Calculated properties

| Formula | Symmetry | System | Theory | Remark | Result | measured |
|---|---|---|---|---|---|---|
| m-hafnium dioxide | - | (001) face, 5.2 Å film | DFT (PBEsol) | - | electron affinity 2.96 eV | HfO2 (phase not stated): electron affinity = 2.5 eV |
| CuAu-ordered AlInAs2 | P-4m2 | - | DFT (PBE) | - | calculated band gap 0.48 eV | - |
| hexagonal titanium diboride | - | - | DFT (PBEsol) | - | volume 8.4 Å³/atom | volume = 8.55 Å³/atom (diffraction) |
| rock-salt tantalum monocarbide | No. 225 | (001) face, 6.7 Å film | DFT-LDA | doubtful: it includes the strain energy of another functional's geometry | surface energy 2.01 J/m2 | TaC (phase not stated): mean surface energy = 1.29 J/m² (1373 K) |
| orthorhombic Ta2GeTe | No. 44 | (010) face, 5.4 Å film | DFT (PBEsol) | - | mean distance to the nearest neighbour 2.651 Å; distance between the film's outermost nuclei 4.077 Å; shortest distance between two atoms 2.507 Å | - |
| Ni2SrAs2 | - | (101) thin film, about 8 Å thick (on the ordered crystal's own axes), with Sb for the outermost As | DFT-LDA | - | work function 4.63 eV | - |
| cubic ordered InAs0.75P0.25 | No. 215 | Ge dopant on an As site (GeAs), 1 in 12 | PET-OMAD-S (machine-learned potential) | - | substitution energy 1.08 eV | - |
| fcc Ir | Fm-3m | (001) surface, 21.1 Å film | vdW-DF-C09 | - | work function 5.24 eV | work function = 5.67 eV (fcc, single crystal, (001) face) |